Calculated properties

Within GGA-PBE, the indium silver oxide In3Ag5O4 (#65) is found to have a density of 7.425 g/cm³, a mean distance to the nearest neighbour of 2.348 Å, a lattice constant a of 6.425 Å, a lattice constant b of 7.763 Å, a lattice constant c of 8.500 Å and a mean distance from the Ag site to its first shell of neighbours of 2.558 Å.
B2 TiRu (Pm-3m) (-1.6% biaxial strain in the (110) plane) was studied in GGA-PBEsol, where its density equals 8.916 g/cm³, its mean distance to the nearest neighbour equals 2.596 Å, its shortest distance from Ti to its first shell of neighbours equals 2.596 Å, its longest distance from Ti to its first shell of neighbours equals 2.648 Å and its strain normal to the (110) plane equals 1.373 %.
the magnesium mercury zinc oxide Mg2HgZn2O5 (#160) was studied in GGA-PBE, where its density equals 5.742 g/cm³, its mean distance to the nearest neighbour equals 2.011 Å, its lattice constant a equals 3.319 Å, its lattice constant c equals 41.82 Å and its mean distance from the Hg site to its 4 nearest neighbours equals 2.271 Å.
half-Heusler ScPtSb was studied in GGA-PBEsol, where its density equals 9.560 g/cm³, its mean distance to the nearest neighbour equals 2.733 Å, its lattice constant a equals 6.311 Å and its mean distance from the Pt site to its 8 nearest neighbours equals 2.733 Å. As measured, it has a = 6.312 Å (powder).
Within GGA-PBE, rutile MnF2 (remark: not the ground state) is found to have a density of 3.740 g/cm³, a mean distance to the nearest neighbour of 2.143 Å, a lattice constant a of 4.962 Å, a lattice constant c of 3.352 Å and a mean distance from the Mn site to its 6 nearest neighbours of 2.156 Å. Measurements on MnF2 (P42/mnm) find a density of 3.98 g/cm³ (given as specific gravity) and a = 4.87, c = 3.31 Å (tetragonal).
Within GGA-PBE, the iridium palladium silicide IrPdSi2 (#31) is found to have a density of 9.992 g/cm³, a mean distance to the nearest neighbour of 2.412 Å, a lattice constant a of 3.528 Å, a lattice constant b of 5.480 Å, a lattice constant c of 6.101 Å and a mean distance from the Pd site to its 10 nearest neighbours of 2.666 Å.
the hafnium ruthenium titanium oxide HfRuTi2O8 (#12) was studied in GGA-PBEsol, where its density equals 6.399 g/cm³, its mean distance to the nearest neighbour equals 1.966 Å, its lattice constant a equals 9.313 Å, its lattice constant b equals 6.010 Å, its lattice constant c equals 4.667 Å and its β of the conventional cell equals 90.51 °.
Within GGA-PBEsol, cubic SrF2 (Fm-3m) (+1% biaxial strain in the (110) plane) is found to have a density of 4.321 g/cm³, a mean distance to the nearest neighbour of 2.493 Å, a shortest distance from F to its first shell of neighbours of 2.493 Å, a longest distance from F to its first shell of neighbours of 2.513 Å and a strain normal to the (110) plane of -0.844 %. Measurements on unstrained SrF2 (Fm-3m) find a density of 4.295 g/cm³ (220 K).
Within r²SCAN, the strontium indium tantalum oxide Sr2InTaO6 (#87) is found to have a density of 6.973 g/cm³, a mean distance to the nearest neighbour of 2.126 Å, a lattice constant a of 5.717 Å, a lattice constant c of 8.264 Å and a shortest distance from In to another atom of 2.145 Å. In experiments on it, a = 5.778, c = 8.193 Å (diffraction).
Within GGA-PBE, Ti2W2NiCu3 (I4mm) is found to have a density of 10.54 g/cm³, a mean distance to the nearest neighbour of 2.580 Å, a lattice constant a of 4.444 Å, a lattice constant c of 11.37 Å and a mean distance from the Ni site to its 14 nearest neighbours of 2.784 Å.
Within r²SCAN, VCuI2F (#10) is found to have a density of 5.310 g/cm³, a mean distance to the nearest neighbour of 2.449 Å, a lattice constant a of 4.066 Å, a lattice constant b of 3.899 Å, a lattice constant c of 7.786 Å and a β of the conventional cell of 101.1 °.
the lithium vanadium niobium oxide Li2VNbO6 (#148) was studied in GGA-PBE, where its density equals 4.173 g/cm³, its mean distance to the nearest neighbour equals 1.924 Å, its lattice constant a equals 5.139 Å, its lattice constant c equals 13.24 Å and its mean distance from the V site to its 6 nearest neighbours equals 1.887 Å.